Calculated properties

Calculations on Ca2NiPd in Fm-3m with r²SCAN yield a formation energy of -0.26 eV per atom.

Calculations on GeO2 in I-4 with r²SCAN (remark: without LO-TO splitting) yield a highest optical phonon frequency at Γ of 957 1/cm. In experiments on GeO2 (rutile-type, P42/mnm), the highest zone-centre phonon is 873 cm⁻¹ (300 K, micro-Raman spectroscopy).

Calculations on HgSnZn2Te4 in C2/m with r²SCAN yield a formation energy of -0.21 eV per atom.

Calculations on Ag3AuO2 in R-3m with MACE-MPA-0 (machine-learned potential) yield a lowest zone-center optical phonon frequency (negative if imaginary) of 11.86 1/cm.

With LDA, we obtain for HfRuRhGa in F-43m (remark: without LO-TO splitting) a highest optical phonon frequency at Γ of 218 1/cm.

With GGA-PBEsol, we obtain for Sn2Pt2S6TeSe in Cm (remark: doubtful: it includes the strain energy of another functional's geometry) a formation energy of -0.42 eV per atom.

With r²SCAN, we obtain for Mg3Pt2Cu in P4/mmm a ρ_0λ along c of 11.21 10⁻¹⁶ Ω m².

Calculations on KLi2AsS4 in I-42m with LDA yield a conduction-band effective mass of 0.50 m_e.

With PET-MAD-S 1.6 (machine-learned potential), we obtain for InGa4P2Sb3 in R3m a lowest zone-center optical phonon frequency (negative if imaginary) of 35.38 1/cm.

With HSE, we obtain for Rb2ScInBr6 in R-3 a calculated minimum direct band gap of 3.363 eV.

Calculations on LaBN2 in R-3m with vdW-DF-C09 yield a conduction-band effective mass of 0.46 m_e.

Calculations on Li2CrOBr5 in Cm with GGA-PBEsol yield a formation energy of -1.20 eV per atom.

Calculations on silver aluminium sulfide in P3m1 with AM05 yield a calculated minimum direct band gap of 1.928 eV. Measurements on AgAlS2 (chalcopyrite, I-42d) find a band gap of 3.13 eV.

With HSE, we obtain for Tl2CdF4 in I4/mmm a cell volume per atom of 19.7 Å^3/atom.

With PET-OMat-S (machine-learned potential), we obtain for RbKS in F-43m (remark: without LO-TO splitting) a highest optical phonon frequency at Γ of 143 1/cm.

With GGA-PBEsol, we obtain for ReAlSn in I4mm a shear modulus (VRH average) of 125.4 GPa, an isotropic Young's modulus in the Voigt–Reuss–Hill (VRH) scheme of 304.9 GPa, a stiffness matrix element C11 of 305.6 GPa, a stiffness matrix element C12 of 115.9 GPa and a stiffness matrix element C13 of 114.0 GPa.

With GGA-PBEsol, we obtain for magnesium metavanadate in C2/m a cell volume per atom of 13.2 Å^3/atom. In experiments on it, the volume is 11.28 Å³/atom (diffraction).

With r²SCAN, we obtain for MgAg2Zn3 in P6/mmm (on the lattice of MgPd2Zn3) a ρ_0λ along c of 9.464 10⁻¹⁶ Ω m².

With r²SCAN, we obtain for BeCuAgSnTe4 in I-4 a formation energy of -0.24 eV per atom.

Calculations on magnesium germanium nitride in R3m (+2% biaxial strain in the (10-10) plane) with r²SCAN yield a c of 16.48 Å, a theoretical density of 4.232 g cm⁻³, a mean nearest-neighbor separation of 1.879 Å, a shortest center-to-vertex distance in the Ge coordination polyhedron of 1.766 Å, a maximum first-shell Ge–neighbour separation r_max of 1.766 Å and a relative change in the (10-10) interplanar spacing of -1.219 %. In experiments on unstrained MgGeN2 (Pna21), the density is 4.41 g/cm³ (X-ray density, X-ray powder diffraction).

Calculations on MgCdSe2 in I41/amd with GGA-PBEsol yield a cell volume per atom of 21.4 Å^3/atom.

With HISS+SOC, we obtain for K2GeCl6 in I4/m (+1.5% shear strain between [100] and [001]) a calculated band gap of 3.92 eV.

With r²SCAN+D3(BJ), we obtain for SnBrI3 in P21 a shear modulus (VRH average) of 2.79 GPa, an isotropic Young's modulus in the Voigt–Reuss–Hill (VRH) scheme of 7.13 GPa and a Poisson's ratio (Voigt–Reuss–Hill average) of 0.277.

Calculations on Cr3Si in Pm-3n (-2% biaxial strain in the (111) plane) with r²SCAN (remark: without LO-TO splitting) yield a highest optical phonon frequency at Γ of 453 1/cm.

Calculations on MnSiO3 in R-3 (+1.6% biaxial strain in the (0001) plane, other dimensions held) with GGA-PBEsol yield a net magnetic moment μ of 0.00 Bohr magnetons per atom.

With GGA-PBEsol, we obtain for Ca2Au2AsBi in P3m1 a cell volume per atom of 23.2 Å^3/atom.

With PET-OMAD-S+D3(BJ) (machine-learned potential), we obtain for CaTl2O2 in R-3m a cell volume per atom of 17.7 Å^3/atom.

Calculations on Cu2HgSnS2Se2 in Fmm2 with PET-OMAD-S (machine-learned potential) yield a cell volume per atom of 22.4 Å^3/atom.

Calculations on BaSrCoPdN in Imma with HSE yield a density of states N(E) averaged over approximately E_F ± 0.4 eV of 0.326 states/eV per atom and a maximum phonon frequency at Γ (simulation cell) of 818.7 1/cm.

Calculations on AgCuSb in F-43m (-4.5% biaxial strain in the (001) plane) with LAK (remark: doubtful) yield a strain energy of 20.16 meV atom⁻¹.

With SevenNet-l3i5 (machine-learned potential), we obtain for Al5As3Se3 in Pmm2 a cell volume per atom of 24.8 Å^3/atom.

With r²SCAN+rVV10, we obtain for cobalt monoboride in Pnma a density of states N(E) averaged over approximately E_F ± 0.2 eV of 0.184 states/eV per atom.